Simulation summary

orthorhombic NiGe, (001) biaxial strain, ε = -2%
functional: MACE-MPA-0 (machine-learned potential)
cell volume per atom: 13.5 Å³/atom
expt.: unstrained NiGe (Pnma): volume = 13.40 Å³/atom (diffraction)

In4BAs2Sb3 (R3m, No. 160)
functional: LDA
cell volume per atom: 28.2 Å³/atom